Simulation summary

Ta8C5 in R-3m, +3% uniaxial strain along [0001], other dimensions held; DFT (PBE); density of states within about 0.4 eV of the Fermi level: 0.440 states/eV per atom; energy relative to the unstrained cell: 14.64 meV/atom; uniaxial stress, positive in tension: 11.67 GPa
LaYSc2O6 in Cm, +1% (001) biaxial strain; vdW-DF-cx; electron effective mass: 1.40 electron masses
TiPtSiGe in Pmn21; DFT (r2SCAN); volume: 15.9 Å³ per atom
Ag2NiSn in Pm, +2.4% biaxial strain in the (001) plane; SevenNet-0 (machine-learned potential); volume: 17.8 Å³ per atom
Ta2VN3 in Pmn21; DFT (PBE); volume: 10.3 Å³ per atom
Mo3VSe4Te4 in Cm, uniaxially strained by +1% along [100]; r2SCAN+rVV10; longest distance from Se to its first shell of neighbours: 2.543 Å; mean transverse strain: -0.102 %
BiSb3S3Te3 in R3m, -3% axial strain along [100] at fixed cross-section; DFT (LDA); computed smallest direct gap: 0.260 eV
calcite-type indium(III) borate in R-3c, -1.5% biaxial strain parallel to (0001), zero out-of-plane strain; HSE06@PBE; computed smallest direct gap: 5.501 eV
ScBN2 in R3m; HSE03; computed band gap: 3.42 eV
silver metaniobate in P4/mbm, +2% (001) biaxial strain; DFT (PBEsol); volume: 12.3 Å³ per atom; vs measured: unstrained AgNbO3 (Pbcm): volume = 12.15 Å³/atom (292 K, diffraction)
CdI2-type nickel(IV) oxide; PBE+D3(BJ) (remark: doubtful); mean electronic relative permittivity: 13.00
In2GaAs3 in P3m1, same cell size and shape as In2GaP3; SCAN; computed band gap: 0.33 eV
NaZnAs in P4/nmm; DFT (PBEsol); volume: 20.0 Å³ per atom
Ta3Ge4Si2 in C222, uniaxially strained by -1% along [001]; DFT (PBEsol); density of states within about 0.2 eV of the Fermi level: 0.368 states/eV per atom; energy relative to the unstrained cell: 2.087 meV/atom; uniaxial stress, positive in tension: -4.363 GPa
CuPt-ordered InGaSb2 in R3m; DFT (PBE); volume: 33.8 Å³ per atom
dilead trioxide in Cmcm, uniaxially strained by +1% along [100]; PET-MAD-S 1.6 (machine-learned potential); energy relative to the unstrained cell: 0.889 meV/atom; uniaxial stress, positive in tension: 1.857 GPa
InBN2 in P3m1; DFT (r2SCAN); formation energy: 0.09 eV per atom
PdAuAg6 in P4/mmm; DFT (r2SCAN); formation energy: -0.07 eV per atom
PbSi5N8 in R-3m, +3% (0001) biaxial strain; DFT (PBEsol); lowest optical phonon at the zone centre (negative if imaginary): 118.9 cm⁻¹
Bi3V3N8 in Pm, uniaxially strained by -2.4% along [100]; DFT (PBE); longest distance from Bi to its first shell of neighbours: 2.300 Å; mean transverse strain: 0.323 %
In2AlSb3 in P3m1; DFT (LDA); volume: 32.0 Å³ per atom
HgZn5S4Se2 in Cm; DFT (r2SCAN); electron effective mass: 0.15 electron masses
Li2MgIn in Fm-3m; DFT (PBE); density of states within about 0.2 eV of the Fermi level: 0.300 states/eV per atom; mean Fermi velocity: 10.20 10⁵ m/s
thallium bismuth disulfide in R-3m; DFT (PBEsol); volume: 26.1 Å³ per atom; vs measured: volume = 26.59 Å³/atom (295 K, diffraction)
LaPb2TaO6 in R3, R3 configuration, 64% heteroatomic pairs; DFT (PBE); computed band gap: 2.42 eV
GaAlO3 in R3m, +0.8% (11-20) biaxial strain; WC; computed band gap: 2.88 eV; vs measured: GaAlO3 (alloy, R-3c): band gap = 6.45 eV (film, XPS energy-loss onset)
Hf2Ag in I4/mmm, at 3 GPa; MACE-MPA-0 (machine-learned potential); lowest optical phonon at the zone centre (negative if imaginary): 112.2 cm⁻¹
Cu3ZnSSe3 in Pm; AM05; density of states within about 0.2 eV of the Fermi level: 0.750 states/eV per atom
pyrite-type nickel diarsenide in Pa-3; DFT (r2SCAN); volume: 15.8 Å³ per atom; vs measured: volume = 16.01 Å³/atom (diffraction)
RuNiAl2 in P4/mmm, +3% biaxial strain in the (001) plane; DFT (PBE); volume: 13.5 Å³ per atom
Sn5Si3 in P-43m; DFT (PBE) (remark: doubtful); Vickers hardness (empirical estimate): 4.024 GPa; longitudinal speed of sound in a polycrystal: 4.240 km/s; transverse speed of sound in a polycrystal: 2.382 km/s; elastic Debye temperature: 254.1 K
Ta2V3CN4 in P3m1, -1.2% (10-10) biaxial strain; DFT (PBE); density of states within about 0.2 eV of the Fermi level: 0.371 states/eV per atom; energy relative to the unstrained cell: 6.931 meV/atom; mean in-plane stress, positive in tension: -9.304 GPa